Formula; Symmetry; System; experimental value; Theory; Remark; Result
Ti2TaMo6; C2/m; -; -; EAM (force field); -; frequency of the lowest Γ-point optical mode (negative values denote imaginary frequencies) 82.73 cm^-1
YbNiGa; Pnma; (001) surface, 3.7 Å film; -; PBEsol; -; surface energy γ 1.30 J/m2
boron monoselenide; -; Ga(B) in a sheet, 1 out of 32; -; PBEsol; -; substitution energy 0.31 eV
Al₂Ga₅InAs₈; C2, monoclinic; -; -; r²SCAN; -; mean atomic volume 23.4 A^3/atom
(0 0 1) WRh₂O₆ surface; P4₂/mnm, tetragonal; slab thickness = 9.0 Å; -; rMS-RPBEl; -; EA 3.85 eV
(1 0 0) HgCd₄Te₅ surface; I-4m2, tetragonal; slab thickness = 6.9 Å; bulk HgCd4Te5 (alloy, F-43m): band gap = 1.05 eV (300 K, optical transmission); r2SCAN+D3(BJ)-ATM; -; calculated energy band gap 1.56 eV
Ru5Ni2; R-3m; -; -; vdW-DF2; doubtful: it includes the strain energy of another functional's geometry; ΔE_f 0.23 eV atom⁻¹
ruthenium(III) iodide; P-31m, trigonal; v(I)×, supercell of 24 atoms; -; r2SCAN+D3(BJ); -; "density of states N(E) averaged over approximately E_F ± 0.4 eV 0.819 states/eV per atom; spin polarisation in the vicinity of the Fermi level -47.46 %; net spin magnetic moment per cell 4.972 μ_B; max. atomic spin moment m_s 0.597 μ_B"
V2Sn; I4/mmm; (110) surface, 4.6 Å film; -; PET-OMat-S (machine-learned potential); -; surface energy γ 1.17 J/m2
(0 0 1) gallium(I) tetrachloroaluminate surface; P2₁/c, monoclinic; slab thickness = 4.7 Å; -; PBEsol; -; "mean nearest-neighbour distance 2.262 Å; film thickness measured between the outermost atomic centers 3.481 Å; minimum distance between any two atoms 2.151 Å"
Sn₄Ni₃IrSr₂; P-4m2, tetragonal; -; -; BEEF-vdW; -; density of states N(E) averaged over approximately E_F ± 0.4 eV 0.616 states/eV per atom
Pd₃TiSr₂As₄; P-4m2, tetragonal; -; -; PBEsol; -; ΔE_f -0.87 eV atom⁻¹
CdZn₃Ca₄Ba₄; Cm, monoclinic; -; -; PET-OMAD-S (machine-learned potential); -; mean atomic volume 37.0 A^3/atom
Sc6InGa5; Immm; -; -; HSE06; -; density of states N(E) averaged over approximately E_F ± 0.4 eV 0.421 states/eV per atom
Al₇P₆As; R3m, rhombohedral; v(P)× (site 3 of 6), supercell of 56 atoms; -; AM05; doubtful: the moment doesn't fit the electron count, so bands are partly filled on this k-mesh; "net spin magnetic moment per cell 0.555 μ_B; max. atomic spin moment m_s 0.029 μ_B"
In₅S₈; I-4m2, tetragonal; v(S)× (4-fold site), supercell of 26 atoms, under sulfur-rich conditions; -; PET-OMAD-S (machine-learned potential); -; defect formation enthalpy ΔH_f -0.87 eV
(0 1 0) CdPb₅S₆ surface; C2/m, monoclinic; slab thickness = 18.5 Å; -; PBEsol; -; surface energy γ 0.45 J/m2
Pb4Cd2S3Se3; C2/m; -; -; PBEsol; -; frequency of the lowest Γ-point optical mode (negative values denote imaginary frequencies) -34.51 cm^-1
Pt₃HfMg₂; P-3m1, trigonal; v(Mg)× (next to 3 Hf, 3 Mg and 8 Pt), supercell of 36 atoms; -; r²SCAN; -; "average outward displacement of the defect's nearest neighbors -0.025 Å; max. displacement of host atoms 0.395 Å"
La3Au2As4; -; (010) film, about 8 Å thick (on the ordered crystal's own axes), with P for the outermost As; -; PBEsol; -; "mean nearest-neighbour distance 2.615 Å; height difference Δz between the highest and lowest atoms 6.389 Å; substituent–host nearest-neighbor distance in the film 2.438 Å"
GaAuZr₆; Pm-3, cubic; Heᵢ×, supercell of 32 atoms; -; r²SCAN; -; max. displacement of host atoms 0.159 Å
(10-10) SnAgY surface; P6₃mc, hexagonal; slab thickness = 4.0 Å; -; PBEsol; -; WF 4.20 eV
(1 1 0) Cr₅W₄ surface; I4/mmm, tetragonal; slab thickness = 12.6 Å; -; HSE06; doubtful: it includes the strain energy of another functional's geometry; surface energy γ 3.49 J/m2
(1 0 0) SnZn₂Ag₂ surface; P4/mbm, tetragonal; slab thickness = 3.9 Å; -; PET-OMat-S (machine-learned potential); -; surface energy γ 0.63 J/m2